Calculated properties

Task: estimate the vdW-DF3-opt2 result for LiGdF$_{4}$ [I4$_{1}$/a].
Answer: volume 12.4 Å³/atom

Experiment gives CaPtO3 (Cmcm) a volume of 11.40 Å³/atom (diffraction).
Q: What does vdW-DF-cx give for post-perovskite CaPtO$_{3}$?
A: The volume is 11.4 Å³/atom.

When Na3AlF6 (P21/c) is measured, the volume is 11.74 Å³/atom (diffraction).
Task: estimate the PBEsol result for Na$_{3}$AlF$_{6}$ [P2$_{1}$/c].
Answer: volume 11.8 Å³/atom

As measured, Os2Si3 (Pbcn) has a volume of 13.74 Å³/atom (diffraction).
Task: estimate the revTPSS result for Os$_{2}$Si$_{3}$ [Pbcn].
Answer: volume 13.8 Å³/atom

Task: estimate the OFR2 result for CoP$_{2}$ [P2$_{1}$/c].
Answer: volume 12.9 Å³/atom

Task: estimate the rev-vdW-DF2 result for L21 Pd$_{2}$ZrAl.
Answer: volume 16.6 Å³/atom

Measurements on BaIn2O4 (P21/c) find a volume of 14.68 Å³/atom (diffraction).
Q: What does BEEF-vdW give for BaIn2O4 [P21/c]?
A: The volume is 15.5 Å³/atom.

In the lab, Ni2VGa (Fm-3m) shows a volume of 12.23 Å³/atom (diffraction).
Task: estimate the PBEsol result for Ni2VGa [Fm-3m].
Answer: volume 11.7 Å³/atom

Experimentally, Mo (Im-3m) has a volume of 15.57 Å³/atom (diffraction).
Q: What does BEEF-vdW give for Mo [Im-3m]?
A: The volume is 15.9 Å³/atom.

In experiments on GaBO3 (R-3c), the volume is 8.53 Å³/atom (100 K, diffraction).
Task: estimate the PBE result for calcite-type GaBO$_{3}$ [R$\bar{3}$c].
Answer: volume 8.9 Å³/atom

Experiment gives Bi6Cu3S10I (Pnma) a volume of 23.98 Å³/atom (296 K, diffraction).
Q: What does vdW-DF-cx give for Bi$_{6}$Cu$_{3}$S$_{10}$I [Pnma]?
A: The volume is 23.3 Å³/atom.

In the lab, ThSi2 (P6/mmm) shows a volume of 20.38 Å³/atom (diffraction).
Task: estimate the BLYP result for AlB2-type ThSi$_{2}$.
Answer: volume 21.7 Å³/atom

Experimentally, Ca2Fe2O5 (Pnma) has a volume of 12.38 Å³/atom (diffraction).
Task: estimate the r²SCAN+rVV10 result for Ca2Fe2O5 [Pnma].
Answer: volume 12.2 Å³/atom

Experimentally, Y2SiO5 (C2/c) has a volume of 13.32 Å³/atom (diffraction).
Task: estimate the PBE0 result for X2-Y2SiO5 [C2/c].
Answer: volume 13.4 Å³/atom

Experimentally, La4Cu6MnS10 (P-1) has a volume of 19.36 Å³/atom (diffraction).
Q: What does PBE+D3 give for La4Cu6MnS10 [P-1] (remark: D3 may have made this false)?
A: The volume is 18.6 Å³/atom.

Measurements on LaP (Fm-3m) find a volume of 27.34 Å³/atom (diffraction).
Q: What does LAK give for rock-salt LaP [Fm-3m]?
A: The volume is 28.9 Å³/atom.

Measurements on Ba3Er2P4S16 (Pbcn) find a volume of 24.56 Å³/atom (293 K, diffraction).
Q: What does MS2 give for Ba$_{3}$Er$_{2}$P$_{4}$S$_{16}$ [Pbcn]?
A: The volume is 25.1 Å³/atom.

When ZrSi (Pnma) is measured, the volume is 17.41 Å³/atom (diffraction).
Task: estimate the PBE result for FeB-type ZrSi.
Answer: volume 17.8 Å³/atom

Experimentally, LuH2 (Fm-3m) has a volume of 10.62 Å³/atom (diffraction).
Q: What does vdW-DF3-opt2 give for cubic LuH$_{2}$?
A: The volume is 10.3 Å³/atom.

Experimentally, MgF2 (P42/mnm) has a volume of 10.87 Å³/atom (diffraction).
Task: estimate the SCAN result for rutile MgF$_{2}$ [P4$_{2}$/mnm].
Answer: volume 10.7 Å³/atom

Experimentally, Bi2O2Se (I4/mmm) has a volume of 18.49 Å³/atom (diffraction).
Task: estimate the PBE0 result for Bi$_{2}$O$_{2}$Se [I4/mmm].
Answer: volume 18.4 Å³/atom

As measured, NbSe3 (P21/m) has a volume of 21.24 Å³/atom (diffraction).
Q: What does HSEsol give for NbSe$_{3}$ [P2$_{1}$/m]?
A: The volume is 21.4 Å³/atom.

Experimentally, MgS (Fm-3m) has a volume of 17.61 Å³/atom (diffraction).
Q: What does HSEsol give for rock-salt MgS [Fm$\bar{3}$m]?
A: The volume is 17.2 Å³/atom.

Experimentally, YFeO3 (Pnma) has a volume of 11.19 Å³/atom (diffraction).
Task: estimate the r²SCAN0 result for orthorhombic YFeO$_{3}$.
Answer: volume 11.1 Å³/atom